Ga2Ni2O7Sr (C2/c)
functional: PBE+U
a-axis lattice constant: 13.85 angstrom
b: 9.326 angstrom
c: 5.675 angstrom
β angle of the conventional unit cell: 107.8 deg

HfO10Zr4 (R-3m), (0001) biaxial strain, ε = +2%
functional: PBEsol
a-axis lattice constant: 3.649 angstrom
c: 42.80 angstrom
ρ: 7.099 g cm⁻³
average nearest-neighbor distance ⟨dNN⟩: 2.160 angstrom
minimum distance from Hf to its nearest neighbors: 2.147 angstrom
longest Hf bond length in the first coordination shell: 2.214 angstrom

HfSi2Ti (P21/m), -0.8% uniaxial deformation along [001]
functional: PBEsol
a-axis lattice constant: 5.106 angstrom
b: 3.697 angstrom
c: 6.620 angstrom
ρ: 7.511 g cm⁻³
average nearest-neighbor distance ⟨dNN⟩: 2.517 angstrom
minimum distance from Ti to its nearest neighbors: 2.575 angstrom

C2HfN3Zr4 (Cm)
functional: PBE
a-axis lattice constant: 10.87 angstrom
b: 3.276 angstrom
c: 8.028 angstrom
ρ: 8.141 g cm⁻³
average nearest-neighbor distance ⟨dNN⟩: 2.296 angstrom
β angle of the conventional unit cell: 119.6 deg

C3HfTa2 (Immm), (001) biaxial strain, ε = -1%
functional: LDA
a-axis lattice constant: 3.119 angstrom
b: 4.418 angstrom
c: 9.515 angstrom
ρ: 14.60 g cm⁻³
average nearest-neighbor distance ⟨dNN⟩: 2.207 angstrom
minimum distance from Ta to its nearest neighbors: 2.206 angstrom

NaLiTaNbO6 (R3), +3.6% uniaxial strain along [0001]
functional: PBE
a-axis lattice constant: 5.319 angstrom
c: 15.84 angstrom
ρ: 5.133 g cm⁻³
average nearest-neighbor distance ⟨dNN⟩: 1.972 angstrom
minimum distance from O to its nearest neighbors: 1.890 angstrom
longest O bond length in the first coordination shell: 2.165 angstrom

Al8LaMn4 (I4/mmm), (001) biaxial strain, ε = -2.25%
functional: PBEsol
a-axis lattice constant: 8.641 angstrom
c: 5.182 angstrom
ρ: 4.932 g cm⁻³
average nearest-neighbor distance ⟨dNN⟩: 2.594 angstrom
minimum distance from La to its nearest neighbors: 2.949 angstrom
longest La bond length in the first coordination shell: 3.318 angstrom
measured: unstrained Al8LaMn4 (ThMn12 type, I4/mmm): a = 9.02, c = 5.16 Å

orthorhombic platinum monosilicide (Pnma), (001) biaxial strain, ε = -1.5%
functional: PBE
a-axis lattice constant: 5.572 angstrom
b: 3.581 angstrom
c: 6.066 angstrom
ρ: 12.25 g cm⁻³
average nearest-neighbor distance ⟨dNN⟩: 2.432 angstrom
minimum distance from Si to its nearest neighbors: 2.432 angstrom
measured: PtSi (Pnma): a = 5.577 Å (diffraction, on the paper's own axes); unstrained PtSi (Pnma): density 12.4 g/cm³ (300 K)

TiS2 (titanium disulphide) (P-3m1)
functional: PBE+D3(BJ)
a-axis lattice constant: 3.357 angstrom
c: 5.510 angstrom
ρ: 3.458 g cm⁻³
average nearest-neighbor distance ⟨dNN⟩: 2.408 angstrom
minimum distance from S to its nearest neighbors: 2.408 angstrom
longest S bond length in the first coordination shell: 2.408 angstrom
measured: a = 3.412 Å (CdI2 type), density 3.22 g/cm³ (hexagonal)

Ba2ZrTiO6 (P4/mmm)
functional: PBEsol
a-axis lattice constant: 4.106 angstrom
c: 8.141 angstrom
ρ: 6.169 g cm⁻³
average nearest-neighbor distance ⟨dNN⟩: 2.175 angstrom
minimum distance from O to its nearest neighbors: 1.940 angstrom
longest O bond length in the first coordination shell: 2.130 angstrom

Cl6Cs2GeSn (P4/mmm), P = 8 GPa
functional: PBEsol
a-axis lattice constant: 5.050 angstrom
c: 10.05 angstrom
ρ: 4.338 g cm⁻³
average nearest-neighbor distance ⟨dNN⟩: 2.698 angstrom

AsCdClHg (R3m)
functional: PBE
a-axis lattice constant: 4.547 angstrom
c: 21.25 angstrom
ρ: 5.544 g cm⁻³
average nearest-neighbor distance ⟨dNN⟩: 2.634 angstrom

NaMnO2 (sodium manganese(III) oxide) (P2/c), (010) biaxial strain, ε = -2.4%
functional: PBEsol
a-axis lattice constant: 2.765 angstrom
b: 6.384 angstrom
c: 5.406 angstrom
ρ: 4.442 g cm⁻³
average nearest-neighbor distance ⟨dNN⟩: 2.007 angstrom
minimum distance from Na to its nearest neighbors: 2.326 angstrom
measured: unstrained NaMnO2 (β, Pmmn): density 4.2 g/cm³

monoclinic WO3 (P21/c), -0.8% biaxial strain in the (001) plane
functional: PBEsol
a-axis lattice constant: 7.562 angstrom
b: 7.438 angstrom
c: 7.729 angstrom
ρ: 7.085 g cm⁻³
average nearest-neighbor distance ⟨dNN⟩: 1.809 angstrom
minimum distance from W to its nearest neighbors: 1.784 angstrom
measured: WO3 (monoclinic, P21/c): a = 7.297, b = 7.528, c = 7.68 Å (powder, P21/n setting, XRD Rietveld refinement, on the paper's own axes); unstrained WO3 (P21/c): density 7.16 g/cm³

CoFeSiZn (F-43m), P = 9 GPa
functional: PBE
a-axis lattice constant: 5.683 angstrom
ρ: 7.537 g cm⁻³
average nearest-neighbor distance ⟨dNN⟩: 2.461 angstrom
minimum distance from Co to its nearest neighbors: 2.461 angstrom
longest Co bond length in the first coordination shell: 2.461 angstrom
relative volume change: -5.242 %

Na4SnO4 (sodium orthostannate) (P-1)
functional: PBEsol
a-axis lattice constant: 5.874 angstrom
b: 5.887 angstrom
c: 8.847 angstrom
ρ: 3.386 g cm⁻³
average nearest-neighbor distance ⟨dNN⟩: 2.129 angstrom
minimum distance from Na to its nearest neighbors: 2.299 angstrom